GGA-PBE gives hcp rhenium (+0.8% uniaxial strain along [1-100]) (remark: doubtful) an average Fermi velocity of 4.854 10⁵ m/s. GGA-PBE predicts that CaS3 (calcium trisulfide) (Pmm2) has an average Fermi velocity of 13.47 10⁵ m/s. GGA-PBEsol predicts that NiPt2Re (P4/mmm) (on the lattice of FePt2Ni) (remark: doubtful) has an average Fermi velocity of 3.192 10⁵ m/s. WC predicts that Pb2Lu (I4/mmm) (remark: doubtful) has an average Fermi velocity of 6.443 10⁵ m/s. DFT-LDA gives CsCl-type RhAl an average Fermi velocity of 4.810 10⁵ m/s. r²SCAN predicts that rock-salt cerium monoxide (-1.5% biaxial strain in the (111) plane) has an average Fermi velocity of 2.119 10⁵ m/s, a strain energy per atom of 5.933 meV per atom and an average in-plane stress (σ_xx + σ_yy)/2 (tensile > 0) of -3.686 GPa. RPBE predicts that ReW2Ta (F-43m) has an average Fermi velocity of 4.956 10⁵ m/s. GGA-PBE predicts that fcc platinum has an average Fermi velocity of 4.140 10⁵ m/s, a G_Hill of 54.36 GPa, a VRH Young's modulus of 152.2 GPa, an energy relative to hcp of -57.77 meV per atom, a polycrystalline Poisson's ratio ν (Hill average) of 0.400 and a polycrystalline longitudinal elastic wave velocity v_l of 3.957 km s⁻¹. Measurements on Pt (Fm-3m) find a shear modulus of 60.8 GPa (fcc (A1)), a Young's modulus of 167 GPa (polycrystal, drawn), a Poisson's ratio of 0.39 (298 K) and a longitudinal speed of sound of 4.131 km/s (298 K, quasi-isotropic). r²SCAN gives B2 GdAg an average Fermi velocity of 4.294 10⁵ m/s and a maximum site-projected spin moment of 6.959 Bohr magnetons. PBE+SOC predicts that L12 ZnPt3 (Pm-3m) (remark: doubtful) has an average Fermi velocity of 3.524 10⁵ m/s. GGA-PBEsol predicts that CsCl-type MgPd (Pm-3m) (remark: doubtful) has an average Fermi velocity of 6.106 10⁵ m/s. LDA (VWN) predicts that PdSTe (P3m1) (remark: doubtful) has an average Fermi velocity of 5.230 10⁵ m/s. GGA-PBEsol predicts that body-centered cubic cadmium (remark: doubtful) has an average Fermi velocity of 14.34 10⁵ m/s and an energy relative to hcp of 79.93 meV per atom. GGA-PBE predicts that WC-type vanadium nitride has an average Fermi velocity of 2.503 10⁵ m/s, a G_Hill of 260.0 GPa, a VRH Young's modulus of 618.7 GPa, a stiffness matrix element C11 of 623.2 GPa, a stiffness matrix element C12 of 187.5 GPa and a stiffness matrix element C13 of 124.7 GPa. In the lab, VN (Fm-3m) shows a shear modulus of 159 GPa (isotropic average). In the lab, VN (cubic, Fm-3m) shows a Young's modulus of 380 GPa (298 K). GGA-PBE gives Cu3Au-type Ni3Pt (at 6 GPa) (remark: doubtful) an average Fermi velocity of 2.307 10⁵ m/s. GGA-PBEsol predicts that L12 Ga3Sc (remark: doubtful) has an average Fermi velocity of 6.189 10⁵ m/s. GGA-PBE predicts that RuHfN2 (P-6m2) (on the lattice of HfZrN2) (remark: doubtful) has an average Fermi velocity of 2.176 10⁵ m/s. DFT-LDA gives Cu3Au-type InAg3 an average Fermi velocity of 12.48 10⁵ m/s, a G_Hill of 29.69 GPa, a VRH Young's modulus of 82.30 GPa, a stiffness matrix element C11 of 138.4 GPa, a stiffness matrix element C12 of 111.4 GPa and a stiffness matrix element C44 of 49.89 GPa. Measurements on InAg3 (alloy, P63/mmc) find a Young's modulus of 82.3 GPa (303 K, nanoindentation). r²SCAN+D3(BJ) gives ZrSe2 (Fm-3m) an average Fermi velocity of 3.321 10⁵ m/s and a total energy with respect to the P42/nmc structure of 67.65 meV per atom. GGA-PBE gives Bi (P4/nmm) an average Fermi velocity of 11.18 10⁵ m/s. WC gives MnTe (P63/mmc) an average Fermi velocity of 3.242 10⁵ m/s and a maximum site-projected spin moment of 3.748 Bohr magnetons. In experiments on it, the ordered moment is 4.62 μB (for Mn, at 2 K, by neutron diffraction, on a single crystal). TPSS predicts that RuZrN2 (P-6m2) (remark: doubtful) has an average Fermi velocity of 2.696 10⁵ m/s. r²SCAN predicts that HfN (P63/mmc) (+2.4% uniaxial strain along [0001]) (remark: doubtful) has an average Fermi velocity of 5.145 10⁵ m/s. GGA-PBEsol gives delta-TaN (Fm-3m) an average Fermi velocity of 10.36 10⁵ m/s.